DFT results

Hf3Zr3CoSb2 (P-62m)
functional: PET-OMat-S (machine-learned potential)
lowest Γ-point phonon frequency excluding acoustic modes (imaginary reported as negative): 82.40 cm-1

NaKSe (P4/nmm)
functional: GGA-PBEsol
C33: 37.43 GPa
C44: 11.69 GPa
ν_H: 0.265
longitudinal wave speed c_L in a polycrystal: 3.740 km s⁻¹
transverse elastic wave velocity in the polycrystal: 2.114 km s⁻¹
Debye temperature derived from elastic moduli: 229.6 K

NiNbTiSi3 (Amm2)
functional: SCAN
computed VBM–CBM gap: 0.00 eV

BaGe3Te4 (Pm), biaxial ε_∥ = +1.5%, (100) plane
functional: r²SCAN
m_e*: 0.35 m₀

NiCs2BrCl5 (I4mm), biaxial ε_∥ = +1.2%, (001) plane
functional: PET-OMat-S (machine-learned potential)
V/N: 32.7 Å³/atom

MnFe14Co (Cmmm)
functional: MEAM (force field)
incompressibility: 177 GPa

Au2Pd6Mo (C2/m)
functional: HSE
near-Fermi-level density of states (DOS, window half-width ≈ 0.2 eV): 0.579 states/eV per atom

Tl3AsS3 (R3m), biaxial ε_∥ = -1.6%, (0001) plane
functional: vdW-DF-cx
V/N: 25.7 Å³/atom
experiment: unstrained Tl3AsS3 (R3m): volume 26.41 Å³/atom (diffraction)